B5P2AsBi2 (C2)
functional: PET-OMat-S (machine-learned potential)
θD from elastic constants: 504.8 K

BaHBrCl (Pm)
functional: DFT-PBEsol
remark: doubtful
directional harmonic mean hole mass ⟨1/mh*⟩⁻¹: 1.026 m_e

Ni2CoTa (Fmmm)
functional: BEEF-vdW
electronic density of states near the Fermi level (within about 0.4 eV): 1.152 states/eV per atom

4H-SiC (P63mc), at 5 GPa
functional: GFN1-xTB (tight binding)
V/N: 11.0 Å^3/atom
experiment: SiC (24-layer polytype, R3m) at ambient pressure: volume = 10.37 Å³/atom (diffraction)

ZnSc2GeO6 (R-3)
functional: DFT-PBEsol
static k value: 17.0

K2AcLaTe4 (P2/m)
functional: DFT-HSE06
remark: doubtful: it includes the strain energy of another functional's geometry
formation energy from the elements: -1.71 eV/atom

CdPb4S3Se2 (I4mm)
functional: DFT-HSE06
electron band mass: 0.21 m_e

HgCd7Te8 (P3m1)
functional: Stillinger-Weber (force field)
compression modulus: 43 GPa

PdLuBa2O6 (Fm-3m)
functional: MACE-MPA-0 (machine-learned potential)
compression modulus: 120 GPa

PtNa2I6 (R-3), +3% uniaxial strain along [11-20]
functional: HSEsol
computed Eg: 1.60 eV

Pb4MgS3Se2 (I4mm)
functional: r2SCAN+rVV10
formation energy from the elements: -0.84 eV/atom

ZnAg2GeTe4 (I-42m)
functional: DFT-r2SCAN
formation energy from the elements: -0.19 eV/atom

monoclinic HfO2 (P21/c)
functional: DFT-r2SCAN
lowest ω_opt(Γ) (< 0 if imaginary): 113.0 cm⁻¹
average lattice thermal conductivity at 300 K: 12.45 W/(m K)
direction-averaged lattice contribution to the thermal conductivity at 300 K with every element isotopically pure: 12.50 W/(m K)
experiment: thermal conductivity = 1.14 W/(m K) (monoclinic)

InSr2 (I4/mmm)
functional: optB88-vdW
lowest ω_opt(Γ) (< 0 if imaginary): 73.77 cm⁻¹

NiGe (Pmmn), on the lattice of NiSi
functional: DFT-HSE06
remark: without LO-TO splitting
highest-frequency Γ mode without LO–TO splitting: 334 cm⁻¹

NiB (Cmcm), -3% uniaxial strain along [010]
functional: DFT-r2SCAN
V/N: 7.8 Å^3/atom
experiment: unstrained NiB (Cmcm): volume = 8.02 Å³/atom (diffraction)

chalcopyrite ZnGeP2 (I-42d)
functional: DFT-HSE06
lowest ω_opt(Γ) (< 0 if imaginary): 99.89 cm⁻¹

Cd2Zn2Se3Te (Pm)
functional: DFT-PBEsol
remark: without LO-TO splitting
highest-frequency Γ mode without LO–TO splitting: 203 cm⁻¹

Sn2Mg4BaSi (P4/mmm)
functional: DFT-HSE06
C33: 91.14 GPa
C44: 34.71 GPa
polycrystalline Poisson's ratio ν (Hill average): 0.203
longitudinal sound velocity vl (polycrystalline): 4.819 km s⁻¹
S-wave velocity of the polycrystalline material: 2.943 km s⁻¹
θD from elastic constants: 325.6 K

TaTi2YO8 (I-4m2)
functional: MACE-MPA-0 (machine-learned potential)
compression modulus: 188 GPa

Sr3SeTe2 (P-3m1)
functional: DFT-PBEsol
C13: 27.45 GPa
C33: 60.74 GPa
C44: 32.47 GPa
polycrystalline Poisson's ratio ν (Hill average): 0.243
longitudinal sound velocity vl (polycrystalline): 3.802 km s⁻¹
S-wave velocity of the polycrystalline material: 2.215 km s⁻¹

RuNi3Nb8 (C2/m), -3% biaxial strain in the (001) plane
functional: DFT-PBEsol
lowest ω_opt(Γ) (< 0 if imaginary): 79.19 cm⁻¹

Al2In2PSb2As (C2)
functional: DFT (LDA)
directional harmonic mean hole mass ⟨1/mh*⟩⁻¹: 0.138 m_e

AuBa (P63/mmc)
functional: r2SCAN+SOC
formation energy from the elements: -0.68 eV/atom

RaCd2Sb2 (P-3m1)
functional: PET-MAD-S 1.6 (machine-learned potential)
V/N: 34.2 Å^3/atom

Sc2S (P-3m1), +3.6% uniaxial strain along [1-100]
functional: DFT-HSE06
computed Eg: 0.00 eV

Ba2CuAl7 (P-4m2)
functional: DFT-HSE06
remark: doubtful
electronic density of states near the Fermi level (within about 0.2 eV): 0.308 states/eV per atom

Sc3GeTe2 (Immm), on the lattice of Sc3SiTe2
functional: DFT-r2SCAN
lowest ω_opt(Γ) (< 0 if imaginary): 77.47 cm⁻¹

CsVS2 (C2/c), -2% uniaxial strain along [010]
functional: DFT-HSE06
maximum site-projected spin moment: 0.015 μB

K3AgTe (P63/m)
functional: DFT-PBEsol
formation energy from the elements: -0.52 eV/atom

Co2RhAl3 (Cmmm)
functional: DFT-r2SCAN
V/N: 12.0 Å^3/atom

ZrAg3NaSe4 (P-43m)
functional: WC
directional harmonic mean hole mass ⟨1/mh*⟩⁻¹: 0.637 m_e